{"compound": "ordered K0.5Na0.5MgP", "space_group": "P4mm", "system": "neutral P vacancy (site 1 of 2), 24 atoms per supercell", "method": "HISS", "remark": "doubtful: the k-mesh, or the interpolation on it, may be too coarse", "computed largest energy gap near the Fermi level [eV]": 0.914, "total spin magnetic moment of the cell [Bohr magnetons]": 0.500, "maximum local spin moment [Bohr magnetons]": 0.025}
{"compound": "AlFeLa2O6", "space_group": "C2/m", "system": "N-on-O substitution (5-fold site), doped with 16.7% nitrogen", "method": "mBJ", "remark": "doubtful", "computed largest energy gap near the Fermi level [eV]": 1.087}
{"compound": "Gd2O7Si2", "space_group": "C2/m", "system": "neutral O vacancy (site 1 of 3), 33 atoms per supercell", "method": "DD-r²SCANH", "computed largest energy gap near the Fermi level [eV]": 6.425, "computed E_gap (HOMO-LUMO) [eV]": 6.425, "total spin magnetic moment of the cell [Bohr magnetons]": 42, "maximum local spin moment [Bohr magnetons]": 6.957}
{"compound": "2H-S2W", "space_group": "P63/mmc", "method": "GFN1-xTB (tight binding)", "remark": "doubtful: it relaxed to a cell whose proportions differ from the given one's by over 8%", "computed largest energy gap near the Fermi level [eV]": 1.845, "computed E_gap (HOMO-LUMO) [eV]": 1.845, "measured": "band gap 1.3 eV (2H, indirect)"}
{"compound": "Li7TaO6", "space_group": "R3", "system": "In substituting for Li (site 1 of 3), 1 in 14", "method": "DD-RSH-CAM", "remark": "doubtful", "computed largest energy gap near the Fermi level [eV]": 4.042}
{"compound": "Ga3O7V", "space_group": "R3m", "system": "Cd-on-Ga substitution, 1 of 9 replaced", "method": "HSE", "computed largest energy gap near the Fermi level [eV]": 3.880, "computed E_gap (HOMO-LUMO) [eV]": 0.142, "total spin magnetic moment of the cell [Bohr magnetons]": 1, "maximum local spin moment [Bohr magnetons]": 0.324}
{"compound": "hexagonal YGaO3", "space_group": "P63cm", "system": "Re substituting for Ga, 1 in 6", "method": "PBE0", "remark": "doubtful: the moment doesn't fit the electron count, so bands are partly filled on this k-mesh", "computed largest energy gap near the Fermi level [eV]": 1.809, "computed E_gap (HOMO-LUMO) [eV]": 0.000, "total spin magnetic moment of the cell [Bohr magnetons]": 3, "maximum local spin moment [Bohr magnetons]": 2.589}
{"compound": "Na2SrTe4Th", "space_group": "P2/m", "method": "LC-ωPBE", "computed largest energy gap near the Fermi level [eV]": 6.278, "computed E_gap (HOMO-LUMO) [eV]": 6.278}
{"compound": "NaLuRuH6", "space_group": "F-43m", "method": "HSE", "computed largest energy gap near the Fermi level [eV]": 4.059, "computed E_gap (HOMO-LUMO) [eV]": 4.059}
{"compound": "RbLi2SbBr6", "space_group": "R-3", "system": "Sn substituting for Sb, 1 in 4", "method": "r²SCAN+rVV10", "computed largest energy gap near the Fermi level [eV]": 2.046, "computed E_gap (HOMO-LUMO) [eV]": 0.343}
{"compound": "Te4O9", "space_group": "R-3", "system": "Bi substituting for Te (6-fold site), 1 in 8", "method": "CAM-B3LYP", "computed largest energy gap near the Fermi level [eV]": 3.165, "computed E_gap (HOMO-LUMO) [eV]": 0.000}
{"compound": "zircon-type O4SiZr", "system": "W-on-Zr substitution, 1 of 8 replaced", "method": "GGA-PBEsol", "computed largest energy gap near the Fermi level [eV]": 3.045, "computed E_gap (HOMO-LUMO) [eV]": 0.000, "measured": "undoped O4SiZr (I41/amd): band gap 7.1 eV (estimate from synchrotron-excited luminescence spectra)"}
{"compound": "BrH2I3Y2", "space_group": "P3m1", "method": "HSE06+D3(BJ)", "computed largest energy gap near the Fermi level [eV]": 3.823, "computed E_gap (HOMO-LUMO) [eV]": 3.823}
{"compound": "IrLiSiTi", "space_group": "F-43m", "system": "neutral Si vacancy, 64 atoms per supercell", "method": "HSE", "computed largest energy gap near the Fermi level [eV]": 0.622, "computed E_gap (HOMO-LUMO) [eV]": 0.000, "total spin magnetic moment of the cell [Bohr magnetons]": 2, "maximum local spin moment [Bohr magnetons]": 0.176}
{"compound": "hexagonal perovskite Ba5O15Ta4", "method": "HSE", "computed largest energy gap near the Fermi level [eV]": 4.564, "computed E_gap (HOMO-LUMO) [eV]": 4.564, "measured": "optical gap 3.97 eV (hexagonal layered perovskite, powder, 298 K, UV-vis diffuse reflectance)"}
{"compound": "ordered In0.125Ga0.625Al0.25Sb", "space_group": "P1", "method": "HSE", "remark": "doubtful: the run may have ended in a false, metastable or unconverged electronic or spin state", "computed largest energy gap near the Fermi level [eV]": 0.574, "computed E_gap (HOMO-LUMO) [eV]": 0.574}
{"compound": "La2O6PtZn", "space_group": "R-3", "method": "LDA", "computed largest energy gap near the Fermi level [eV]": 1.697, "computed E_gap (HOMO-LUMO) [eV]": 1.697}
{"compound": "RaHfO3", "space_group": "Pm-3m", "method": "HSE", "computed largest energy gap near the Fermi level [eV]": 5.165, "computed E_gap (HOMO-LUMO) [eV]": 5.165}
{"compound": "Cl3LiZn", "system": "neutral Cl vacancy (4-fold site) in a sheet, 40 atoms per supercell", "method": "r²SCAN", "computed largest energy gap near the Fermi level [eV]": 2.770, "computed E_gap (HOMO-LUMO) [eV]": 1.463}
{"compound": "LaMnF5", "space_group": "C2/c", "system": "Fe substituting for Mn, 1 in 4", "method": "mBEEF", "remark": "not the ground state; doubtful", "computed largest energy gap near the Fermi level [eV]": 1.248}
{"compound": "Br4Te", "space_group": "C2/c", "system": "neutral Br vacancy (2-fold site), 30 atoms per supercell", "method": "rVV10", "remark": "doubtful: it relaxed to a cell whose proportions differ from the given one's by over 8%", "computed largest energy gap near the Fermi level [eV]": 0.811, "computed E_gap (HOMO-LUMO) [eV]": 0.340}
{"compound": "Ga5AlAs3Sb3", "space_group": "Cm", "method": "r²SCAN", "computed largest energy gap near the Fermi level [eV]": 0.654, "computed E_gap (HOMO-LUMO) [eV]": 0.654}
{"compound": "As4Ga6InSb3", "space_group": "P1", "method": "B1WC", "computed largest energy gap near the Fermi level [eV]": 0.428, "computed E_gap (HOMO-LUMO) [eV]": 0.428}
{"compound": "O6SnSr2Zr", "space_group": "C2/m", "method": "TM", "computed largest energy gap near the Fermi level [eV]": 4.323, "computed E_gap (HOMO-LUMO) [eV]": 4.323}